Crystal	Symmetry	Case	Theory	Remark	Result	experiment
trigonal Cs2Ba2SrO4	P3m1	-	r²SCAN+rVV10	-	theoretical density 5.50 g/cm³; decomposition energy ΔEd (compound minus competing phases) 26 meV per atom; atomization energy per atom 4.46 eV per atom	-
Zr5Pt2Cu3In3Sn2	C2	-	HSE	-	calculated minimum direct energy gap 0.44 eV; calculated Eg (with SOC) 0.24 eV	-
cubic Rb2LiLaH6	Fm-3m	(311) surface plane	r²SCAN	perhaps lowered by a distortion	γ_surf 0.35 J m⁻²	-
hexagonal Zr2W3Re	P63/mmc	(10-12) surface plane	r²SCAN	-	electron work function 3.84 eV	-
Li5TaO5	C2/m	neutral O vacancy	r²SCAN	-	vacancy-induced change in total magnetic moment 0.00 Bohr magnetons	-
orthorhombic Zr	Cmcm	-	r²SCAN	-	V/N 23.3 A^3/atom	Zr (Im-3m): volume = 23.72 Å³/atom (diffraction)
LiAsTeO6	R3	-	r²SCAN+rVV10	-	magnetic moment 0.00 Bohr magnetons per atom	-
triclinic Ba3PdV4(PO4)8	P1	-	HSE	-	theoretical density 3.67 g/cm³; decomposition energy ΔEd (compound minus competing phases) 19 meV per atom	-
hexagonal LaSi2	P6/mmm	(11-22) surface plane	r²SCAN+rVV10	-	electron work function 3.61 eV	-
NdGaO3	Pnma	-	r²SCAN	-	theoretical density 7.52 g/cm³; decomposition energy ΔEd (compound minus competing phases) 0 meV per atom	density = 7.57 g/cm³ (orthorhombic, single crystal)
rhombohedral HgTiO3	R3c	ion: O, by: vacancy, directions: 3	r²SCAN (on a learned potential's structures, which DFT didn't relax again where its forces were small, with any size correction from that potential's own relaxations)	-	Em (O vacancy, 3D) 0.38 eV	-
ReIrGa5Si	C2/m	(021) surface	r²SCAN	-	γ_surf 0.96 J m⁻²	-
triclinic GdGa18B5N24	P1	(11-2) surface plane	r²SCAN	-	γ_surf 1.49 J m⁻²	-
ZnIn5Al3SnN10	P1	-	r²SCAN	-	calculated minimum direct energy gap 1.12 eV	-
triclinic LaSc(BO3)2	P-1	(112) surface plane, against: SiC	HSE06, as a correction to r²SCAN	about 1.1 eV more on a face of like energy	ionisation potential at the HSE06 level 7.77 eV; electron affinity χ calculated with HSE06 1.03 eV	-
tetragonal NaNi7Bi	P4/nmm	-	r²SCAN+rVV10	-	theoretical density 7.96 g/cm³; decomposition energy ΔEd (compound minus competing phases) 90 meV per atom; atomization energy per atom 4.22 eV per atom; N(EF) 0.93 per eV per atom	-
GeSi13C14	Pmm2	-	r²SCAN+rVV10	-	formation energy per atom -0.27 eV per atom	-
CaIn2Te2Se2	R-3m	(0001) surface	r²SCAN+rVV10	-	γ_surf 0.12 J m⁻²	-
AlB2-type MnB2	P6/mmm	(11-23) surface	r²SCAN	-	electron work function 4.70 eV	MnB2 (P6/mmm): work function = 4.14 eV (thermionic constant term, thermionic emission)
monoclinic CoNi3Si4	P21/m	-	r²SCAN	-	elongation of the Wulff polyhedron 1.1; flatness of the crystal's equilibrium form 1.09; percentage of total facet area from the dominant form in the equilibrium morphology 20 %; weighted surface energy γ̄ (Wulff shape) 1.98 J m⁻²; E_f of a 5 nm nanoparticle -0.282 eV per atom; sphericity of the Wulff shape 0.94	-
Cu3Mg2VO6	C2/m	-	r²SCAN+rVV10	-	formation energy per atom -1.96 eV per atom	-
orthorhombic Y2Mo3O12	Pbcn	-	r²SCAN	-	theoretical density 3.77 g/cm³; atomization energy per atom 6.16 eV per atom	Y2Mo3O12 (tetragonal, P-421m): density = 4.79 g/cm³
Fe7CrMo12O48	P1	-	r²SCAN+U	-	K0 20 GPa	-
hexagonal Cd(SH)Cl	P63mc	-	r²SCAN+rVV10	-	V/N 20.1 A^3/atom	-
monoclinic La4Ga4H	Cm	-	r²SCAN	-	magnetic moment 0.00 Bohr magnetons per atom	-
hexagonal RhAl2Si	P63/mmc	-	r²SCAN	-	magnetic moment 0.00 Bohr magnetons per atom	-
rhombohedral YI3	R-3	-	r²SCAN	-	electron–phonon contribution to dE_g/dT near 300 K (r2SCAN phonons, no thermal expansion) -0.935 meV/K	-
cubic CsSi	P-43n	-	r²SCAN+rVV10	-	K0 16 GPa	-
Li2BiSbS4	Pmn21	-	r²SCAN+D4	-	theoretical density 4.35 g/cm³; decomposition energy ΔEd (compound minus competing phases) 11 meV per atom	-
trigonal TaWSe4	P-3m1	-	r²SCAN+D4, from the Fermi surface	-	average Drude plasma frequency 2.98 eV	-
monoclinic Sn5Se4	P21/c	-	r²SCAN+rVV10	-	modulus of elasticity in shear 11 GPa; Young's modulus E 29 GPa	-
monoclinic LiTa4Se8	C2/m	NSP calculation	r²SCAN+D4	-	formation energy per atom -1.03 eV per atom	-